Calculated properties

| crystal | space group | case | theory | result | measured |
|---|---|---|---|---|---|
| monoclinic iron(III) arsenate | P21/c | - | r2SCAN+rVV10 | mean atomic volume 12.3 Å3/atom | volume = 12.36 Å³/atom (diffraction) |
| Ba8Bi15TaO48 | P312 | - | r2SCAN meta-GGA | enthalpy of formation -1.60 eV per atom | - |
| rock-salt SnTe | Fm-3m | (100) surface | r2SCAN meta-GGA | ionization energy 4.18 eV | - |
| LiZn4Hf4N8 | P3m1 | NSP calculation | r2SCAN meta-GGA | mass per unit volume 9.18 g/cc; cohesive energy (E_coh) 5.26 eV per atom; DOS at EF 0.321 per eV per atom | - |
| TaBO4 | I41/amd | (101) surface | band alignment (HSE06, as a correction to r2SCAN) | ΔEc relative to InP (HSE06) 1.27 eV; Ev(InP) − Ev at the HSE06 level 2.63 eV; HSE06 barrier min(Φe, Φh) for injection from InP at the most stable surface 1.27 eV | - |
| LaZnPb | P63/mmc | (0001)-oriented surface | r2SCAN meta-GGA | surface energy per unit area 1.06 J/m² | - |
| Cu2CdSnSeS3 | Cm | - | r2SCAN+rVV10 | mean atomic volume 21.7 Å3/atom | - |
| HoPd6Cu6 | Immm | - | r2SCAN meta-GGA | enthalpy of formation -0.36 eV per atom | - |
| Ho2Nb3Si4 | P21/c | - | r2SCAN meta-GGA | incompressibility 150 GPa | - |
| HfZrS6 | Pm | - | the study of doping limits (r2SCAN+rVV10, against HSE06's band edges) | n-type doping limit below the CBM -0.61 eV; VBM-referenced Fermi energy at the hole-doping limit -0.37 eV | - |
| CaHg2 | P6/mmm | (10-12)-oriented surface | r2SCAN+rVV10 | surface energy per unit area 0.84 J/m² | - |
| Y12Bi3NbO28 | C2/m | (2 0 1)-oriented surface | r2SCAN meta-GGA | surface energy per unit area 1.02 J/m² | - |
| Cu2SnTe3 | Imm2 | - | HSE06 hybrid DFT | calculated smallest direct band-gap energy Eg,dir 0.30 eV; calculated band gap in the presence of spin-orbit coupling 0.00 eV | - |
| Cd4Se3S | P-43m | - | r2SCAN+rVV10 | net spin moment 0.00 Bohr magnetons per atom | - |
| scandium orthoniobate (ScNbO4) | C2/c | - | r2SCAN meta-GGA | shear modulus of elasticity 55 GPa; Young's modulus (Y) 148 GPa | - |
| CdI2 | I-42d | (100) surface | r2SCAN+rVV10 | surface energy per unit area 0.27 J/m² | - |
| Nb3Ru4Zn | P4/mmm | (113) surface | r2SCAN meta-GGA | surface energy per unit area 2.46 J/m² | - |
| Ta5W | C2/m | - | r2SCAN+rVV10 | mean atomic volume 17.5 Å3/atom | - |
| TiPd5Si | P4/mmm | - | r2SCAN+rVV10 | mass per unit volume 9.76 g/cc; energy relative to the most stable decomposition products -17 meV/atom; cohesive energy (E_coh) 5.26 eV per atom; DOS at EF 0.26 per eV per atom | - |
| Y4Ni3Zn | Pmm2 | - | r2SCAN meta-GGA | mean atomic volume 20.8 Å3/atom | - |
| Nb4WSi3 | I4/mcm | - | r2SCAN meta-GGA | shear modulus of elasticity 130 GPa; Young's modulus (Y) 327 GPa | - |
| chalcostibite copper antimony disulphide | - | - | r2SCAN+D4 | enthalpy of formation -0.33 eV per atom | formation enthalpy = -126.9 kJ/mol (powder, 298 K, EMF with a Cu+ solid electrolyte) |
| CePd7Au4 | P-1 | (120) surface | RPBE | surface energy per unit area 0.83 J/m² | - |
| Sc2NiSi3 | Fmmm | - | r2SCAN meta-GGA | mass per unit volume 3.97 g/cc; energy relative to the most stable decomposition products 31 meV/atom; cohesive energy (E_coh) 5.22 eV per atom; DOS at EF 0.46 per eV per atom | - |